First-principles data

At the HISS level, the Be3ZnO4(100) surface in I-42m, No. 121 (6.0 Å thick layer) shows a CBM depth below vacuum of 5.7 eV.
At the DFT-HSE06 level, MgCdZn2O4 in P-42m, No. 111 shows a calculated largest energy gap near the Fermi level of 2.420 eV and a calculated E_gap (HOMO-LUMO) of 2.420 eV.
According to DFT-HSE06, TiCu2 in Fd-3m has a density of electronic states g(E) within roughly 0.4 eV on either side of the Fermi level of 0.430 states/eV per atom, a near-EF spin polarization of -2.46 % and a maximum local spin moment of 1.702 μ_B.
According to M08-SO, Ba4Hf2ZrTiS12 in I4mm, No. 107 has a calculated E_gap of 3.3 eV.
According to DFT-HSE06, CdHg6SeTe6 in Imm2, No. 44 has an average volume per atom of 34 A^3/atom.
According to DFT-r2SCAN, a neutral zinc vacancy defect (site 7 of 7) in HgZn7Se8 in Pm, No. 6 (calculated in a cell of 32 atoms) has a mean outward relaxation of the nearest neighbours around the defect of -0.085 Å and a maximum displacement of a host atom from its unrelaxed position of 0.154 Å.
According to DFT-r2SCAN, O substituting for F in MnTiF6 in Fm-3m (1 in 24) has a total magnetic moment per cell of 19 μ_B and a maximum local spin moment of 4.381 μ_B.
According to optB88-vdW, sulfur substituting for selenium (next to 2 Ga and 2 In) in In3Ga3Se8 in R-3m, No. 166 (substituted fraction x = 1/16) has a density of electronic states g(E) within roughly 0.4 eV on either side of the Fermi level of 0.268 states/eV per atom.
According to PET-OMat-S (machine-learned potential), Hf5MoSi4 in P4/m has a heat of formation of -0.8 eV/atom.
At the Hartree-Fock level, Rb2K4Tl2SeCl7 in P1, No. 1 (well-separated dopants) (remark: doubtful: it includes the strain energy of another functional's geometry) shows a pair binding energy (negative = bound) of -1.312 eV.
At the SCAN level, the LiC2HO2(010) surface in P-1, No. 2 (4.7 Å thick layer) (remark: doubtful: the result may owe much to the strain of another method's geometry) shows a calculated min. direct gap of 3.669 eV.
At the revTPSS level, MoPt2Si3 in Pmc2_1, No. 26 (remark: doubtful: it includes the strain energy of another functional's geometry) shows a heat of formation of -0.7 eV/atom.
According to DFT-PBEsol, the BaSi(010) surface in Pnma, No. 62 (8.1 Å thick layer) has a density of electronic states g(E) within roughly 0.2 eV on either side of the Fermi level of 1.054 states/eV per atom.
According to r²SCAN+D3(BJ)-ATM, the Cd2Zn3Se5(11-20) surface in R3m, No. 160 (8.2 Å thick layer) has an ionization potential (IP) of 6.0 eV.
According to DFT-PBEsol, CaPtP in P6_3/mmc, No. 194 has a single-crystal elastic constant C33 of 107.8 GPa, a single-crystal elastic constant C44 of 34.63 GPa, a νH of 0.329, a polycrystalline longitudinal sound velocity of 4.505 km s⁻¹, a transverse wave speed cT in a polycrystalline solid of 2.275 km s⁻¹ and a ΘD (elastic) of 281.8 K.
According to DFT-HSE06, silicon substituting for gallium (7-fold site) in Y3Cu2Ga7 in C2/m, No. 12 (substituted fraction x = 1/21) has a density of electronic states g(E) within roughly 0.4 eV on either side of the Fermi level of 0.238 states/eV per atom.
According to rMS-RPBEl, Mg5MnPt6 in Immm, No. 71 has a density of electronic states g(E) within roughly 0.4 eV on either side of the Fermi level of 0.243 states/eV per atom, a near-EF spin polarization of -2.08 % and a maximum local spin moment of 4.037 μ_B.
When HfPtSi (Pnma) is measured, a = 6.544, b = 3.88, c = 7.5 Å (X-ray diffraction, on the paper's own axes). At the DFT-r2SCAN level, HfPtSi in Pnma, No. 62 shows an a of 6.564 Å, a unit cell dimension b of 3.887 Å, a c-axis length of 7.525 Å, a mass per unit volume of 13.89 g/cm³, an average nearest-neighbor distance ⟨dNN⟩ of 2.557 Å and a mean nearest-neighbour (NN) distance of hafnium for a coordination number of 15 of 3.035 Å.
According to DFT-r2SCAN, Ba2Sn3PbTe6 in Cm, No. 8 has a mean nearest-neighbour (NN) distance of lead for a coordination number of 6 of 3.292 Å and a mean nearest-neighbour (NN) distance of tin for a coordination number of 6 of 3.242 Å.
According to DFT-HSE06, beta-KP2SbSe6 has an a of 6.975 Å, a unit cell dimension b of 8.268 Å and a c-axis length of 10.28 Å.
According to HISS+SOC, the BiIn3S6(010) surface in P2_1/m, No. 11 (7.7 Å thick layer) (remark: doubtful: it includes the strain energy of another functional's geometry) has a surface energy γ of 0.3 J/m^2.
According to DFT-r2SCAN, Cd2ZnS3 in Pmn21 has an average volume per atom of 23 A^3/atom.
According to DFT-PBEsol, In3AlGa2Sb6 in P31m, No. 157 has a bulk elastic modulus of 46 GPa.
At the PET-OMat-S+D3(BJ) (machine-learned potential) level, Hg3S2Se in P3m1, No. 156 shows a minimum optical phonon frequency ω_min at the Γ point (imaginary modes negative) of 20.59 cm⁻¹.
According to r²SCAN+SOC, Hf2InC in R3m, No. 160 has a density of electronic states g(E) within roughly 0.4 eV on either side of the Fermi level of 0.273 states/eV per atom.
According to vdW-DF2, MnIn2SnO6 in R-3, No. 148 (remark: not the ground state) has a density of electronic states g(E) within roughly 0.4 eV on either side of the Fermi level of 0.163 states/eV per atom, a near-EF spin polarization of 94.16 % and a maximum local spin moment of 4.429 μ_B.
At the DFT-r2SCAN level, a slab model of the (001) surface of Au2Cu (approximately 11 Å thick, with Zn on the outermost Au sites) shows a density of electronic states g(E) within roughly 0.2 eV on either side of the Fermi level of 0.294 states/eV per atom.
According to PET-OMat-S (machine-learned potential), FeCoPd2Ni5 in Cm, No. 8 has a bulk elastic modulus of 172 GPa.
According to DFT-PBEsol, gallium substituting for cobalt (site 1 of 2) in FeCo6Ge in P-6m2, No. 187 (substituted fraction x = 1/18) has a density of electronic states g(E) within roughly 0.4 eV on either side of the Fermi level of 1.206 states/eV per atom, a near-EF spin polarization of -38.94 %, a total magnetic moment per cell of 28.11 μ_B and a maximum local spin moment of 2.445 μ_B.
At the DFT-PBEsol level, phosphorus substituting for carbon (site 1 of 8) in NbSi3C4 in Pm, No. 6 (substituted fraction x = 1/16) shows a ΔE_sub of 1.1 eV.
According to DFT-PBEsol, the (010) surface of La3NPBi in P21/m (8.6 Å film) has an ionization potential (IP) of 3.0 eV.
At the DFT-r2SCAN level, CaPtPdIn in F-43m shows an a of 6.715 Å.